Computed values

compound, space group, case, method, remark, result, experiment
HfZrTa2Se8, C2/m, "sheet, 2 layers", optB88-vdW, -, density of states N(E) averaged over approximately E_F ± 0.2 eV 0.383 states/eV per atom, -
monoclinic In3Ga3S2Te4, Cm, "Pb dopant on a Ga site (Pb(Ga)) (site 2 of 3), 1-in-9 replacement", rVV10, -, ΔE_sub 0.63 eV, -
cubic NpCo2, Fd-3m, -, PBEsol, -, cell length a 6.800 Å, a = 7.043 Å (powder diffraction)
Sc6InN7, R-3, "neutral N vacancy (next to 1 In and 5 Sc), 28-atom cell, from the pure elements", HSE06, doubtful: it includes the strain energy of another functional's geometry, energy of formation 3.34 eV, -
tetragonal BaYBi(100), I4/mmm, 7.3 Å thick film, LDA, -, vacuum work function 2.07 eV, -
Hg4Zn2Se3Te3, Pm, "Bi substituting for Te (next to 4 Hg), 1 in 6", mBEEF, "doubtful: the moment doesn't fit the electron count, so bands are partly filled on this k-mesh", total spin moment m_s of the cell 0.629 μB; maximum local spin moment 0.127 μB, -
orthorhombic TiV3, Cmcm, -, PBEsol, -, volume per atom 13.8 A^3/atom, -
tetragonal Mg2HfPd9, P4/mmm, "Zn dopant on a Mg site (Zn(Mg)), 1-in-4 replacement", r2SCAN, -, ΔE_sub 0.59 eV, -
tetragonal TaCo4Ga3, I4/mmm, -, r2SCAN+rVV10, -, volume per atom 12.2 A^3/atom, -
tetragonal Rh3Al(100), I4/mmm, 7.6 Å thick film, r2SCAN, -, average nearest-neighbour interatomic distance 2.603 Å; slab thickness d between the centres of the outermost atoms 5.633 Å; shortest nearest-neighbor distance 2.582 Å, -
orthorhombic HgS(100), Pmmn, 8.4 Å thick film, HSE06, -, valence band maximum below the vacuum level 6.34 eV, HgS (phase not stated): ionisation energy = 5.9 eV (photoelectric threshold)
cubic VWCr2(110), Fm-3m, 4.2 Å thick film, MVS, -, vacuum work function 4.78 eV, -
monoclinic Sc2Zr3Ni2, C2/m, -, r2SCAN, -, shortest nearest-neighbor distance 2.576 Å, -
orthorhombic MoMn2B4, Immm, -, r2SCAN, -, density of states N(E) averaged over approximately E_F ± 0.2 eV 0.304 states/eV per atom; spin polarisation of the electronic states near the Fermi level -29.09 %; maximum local spin moment 2.213 μB, -
YZnRhGe2, I-4m2, "(100) surface, 8.0 Å film", rMS-RPBEl, -, vacuum work function 3.55 eV, -
tetragonal CuHg2BSe4, I-4, "Ga dopant on a B site (Ga(B)), 1-in-5 replacement", PBEsol, -, ΔE_sub -1.22 eV, -
LaIrZn, Imma, -, PET-OMAD-S (machine-learned potential), -, G_VRH 28.46 GPa; isotropic Young's modulus in the Voigt–Reuss–Hill (VRH) scheme 79.18 GPa; Voigt-Reuss-Hill Poisson ratio ν_VRH 0.391; longitudinal sound speed in the polycrystalline material 3.680 km/s; v_t (polycrystal) 1.558 km/s; elastic Debye temperature θ_D 197.5 K, -
monoclinic InGaSe3, P2_1/m, "2D form, 4 layers thick", HSE12, -, EA 4.67 eV, -
hexagonal MgTi4InN2, P-6m2, "F dopant on a N site (F(N)), 1-in-8 replacement", r2SCAN, -, cell length a 3.064 Å; unit-cell parameter c 14.36 Å; average of the 6 shortest interatomic distances from the doping site 2.265 Å; volumetric strain based on volume per atom 0.600 %, -
tetragonal LiCd2GaS4, I-42m, -, r2SCAN, -, calculated largest energy gap near the Fermi level 2.502 eV; calculated energy of the lowest unoccupied state relative to the highest occupied state 2.502 eV, -
AlB2-type MnB2, -, "Be dopant on a Mn site (Be(Mn)), 1-in-8 replacement", PBEsol, -, density of states N(E) averaged over approximately E_F ± 0.4 eV 0.277 states/eV per atom; spin polarisation of the electronic states near the Fermi level 5.19 %; total spin moment m_s of the cell 4.332 μB; maximum local spin moment 2.381 μB, -
delafossite LaCuO2, -, "Fe dopant on a Cu site (Fe(Cu)), 1-in-8 replacement", HSE12, -, total spin moment m_s of the cell 3 μB; maximum local spin moment 3.080 μB, -
antiferroelectric NaCN(001), -, 4.9 Å thick film, r2SCAN, -, valence band maximum below the vacuum level 7.43 eV, -
orthorhombic Mg2YAu, Cmcm, -, PBEsol, -, volume per atom 22.3 A^3/atom, -